formula  symmetry  case  functional  remark  result  lab value
Ni1 Pt1 Ru6 W4  P1  -  HSE06  -  volume 14.1 Å³/atom  -
Al3 Cu4 Ga1 Y2  Amm2  -  r2SCAN  -  volume 17.2 Å³/atom  -
Ag1 Al1 S2  P3m1  Li$_\text{Ag}$ center, 1-in-9 replacement  DD-r2SCANH  -  calculated widest gap near the Fermi level 3.349 eV; calculated gap between filled and empty levels 3.349 eV  undoped Ag1 Al1 S2 (I-42d): band gap = 3.13 eV (single crystal, room-temperature gap)
Mg6 S1 Se5  C2/m  -  MACE-MPA-0 (machine-learned potential)  -  bulk modulus 63 GPa  -
C2 Se1 Sn1 Zr4  P$\bar{6}$m2  neutral Se$_\text{C}$ center, calculated in a cell of 32 atoms  BLYP  doubtful  density of states within about 0.4 eV of the Fermi level 0.342 states/eV per atom  -
As3 Ga2 In1(110) surface  C222$_1$  t$_{film}$ = 16.5 Å  BEEF-vdW  -  ionization energy 4.80 eV  -
As1 Si2 Zr5  Fmmm  Nb$_\text{Zr}$ center (4-fold site), 1-in-20 replacement  r2SCAN  -  density of states within about 0.4 eV of the Fermi level 0.740 states/eV per atom  -
In1 Pd2 Th2(100) surface  P4/mbm  t$_{film}$ = 7.8 Å  PBEsol  -  surface energy 1.62 J/m2  -
F1 H1 Hg1 O1  P2$_1$2$_1$2$_1$  Sb$_\text{Hg}$ center, 1-in-8 replacement  r2SCAN+D3(BJ)  -  lattice constant a 4.895 Å; lattice constant b 5.946 Å; lattice constant c 7.052 Å; mean distance from the doped site to its 2 nearest neighbours 2.048 Å; change in volume per atom 2.064 %  -
Au1 Ca3 Ge2 In3  P$\bar{6}$2m  -  PET-MAD-S 1.6 (machine-learned potential)  -  bulk modulus 55 GPa  -
Ag2 Au7 In2  C2/m  neutral Ag$_\text{Au}$ center (10-fold site), calculated in a cell of 33 atoms  LDA  -  density of states within about 0.4 eV of the Fermi level 0.306 states/eV per atom  -
Ba2 H1 N1(11$\bar{2}$0) surface  P$\bar{3}$m1  t$_{film}$ = 9.6 Å  WC  -  electron affinity 1.11 eV  -
CsKPt2O4  Amm2  -  PBEsol  -  density of states within about 0.2 eV of the Fermi level 0.571 states/eV per atom  -
Ba3SrIr2O9  P-3m1  -  MACE-MPA-0 (machine-learned potential)  doubtful: the cell and its end members may not have kept one structure  energy of mixing from Ba4Ir2O9 and Sr4Ir2O9 in the P-3m1 structure 12.81 meV/atom  -
Al1 Fe8  I4/mmm  neutral O$_\text{i}$ center, Al-rich limit, 27-atom supercell  LDA  doubtful: it includes the strain energy of another functional's geometry  defect formation energy -2.48 eV  -
infinite-layer SrCuO2  P4/mmm  Bi substituting for Cu, 1 in 8  PBEsol  -  substitution energy 0.13 eV  -
GaAl2As2Sb  Imm2  (010) surface, 6.2 Å film  r2SCAN  -  electron affinity 4.67 eV  -
In2 Ni1 Pd1(110) surface  Fm$\bar{3}$m  t$_{film}$ = 6.8 Å  PBEsol  -  work function 4.53 eV  -
Cd2 Mg1 S3 Te1 Zn1  Cm  -  PBEsol  -  energy of formation -0.73 eV/atom  -
Ti6NbMoC4  R3m  neutral Ti vacancy (site 2 of 2), 24-atom cell, from the pure elements  MACE-MPA-0 (machine-learned potential)  -  defect formation energy 4.09 eV  -
Ba2CaRuO6  Fm-3m  (110) surface, 11.7 Å film  r2SCAN  not the ground state  mean distance to the nearest neighbour 2.110 Å; distance between the film's outermost nuclei 11.10 Å; shortest distance between two atoms 1.767 Å  -
Al3 B1 N1 P3  Cm  -  PBEsol  -  shear modulus (Hill average) 59.45 GPa; Young's modulus (Hill average) 150.2 GPa; Poisson's ratio (Hill average) 0.264; longitudinal speed of sound in a polycrystal 8.339 km/s; transverse speed of sound in a polycrystal 4.725 km/s; elastic Debye temperature 627.5 K  -
Sr3Ni4Sb4  I-42m  La substituting for Sr, 1 in 9  PET-OMAD-S (machine-learned potential)  -  substitution energy -0.30 eV  -
C1 Nb2 P1  P6$_3$/mmc  neutral V$_\text{C}$ center, calculated in a cell of 32 atoms  rSCAN  -  density of states within about 0.4 eV of the Fermi level 0.310 states/eV per atom  -
O1 Sc3 Sn1  Pm$\bar{3}$m  C$_\text{O}$ center, 1-in-8 replacement  r2SCAN+D3(BJ)-ATM  -  substitution energy 3.46 eV  -
Cu2 Ge1 In2 Se8 Si1  C2  -  OFR2  doubtful: it includes the strain energy of another functional's geometry  energy of formation -0.43 eV/atom  -
FeIrGa  P-62m  (10-10) surface, 4.1 Å film  PBEsol+SOC  -  surface energy 2.05 J/m2  -
Sb2 Zn1 Zr6(10$\bar{1}$0) surface  P$\bar{6}$2m  t$_{film}$ = 19.8 Å  BEEF-vdW  -  density of states within about 0.2 eV of the Fermi level 0.889 states/eV per atom  -
Cu1 Hf1 S3 Tl1(110) surface  Cmcm  t$_{film}$ = 7.1 Å  HSE06  -  calculated band gap 2.39 eV  -
Rb2HOCl  P21/m  (010) surface, 4.4 Å film  LDA  -  ionization energy 4.60 eV  -
Ge4 P4 Ru1  P1  -  HSE06  -  volume 18.0 Å³/atom  -
BaYTeSeH  Pmmm  -  PBEsol  -  energy of mixing from BaYSe2H and BaYTe2H in the P4/mmm structure 23.93 meV/atom  -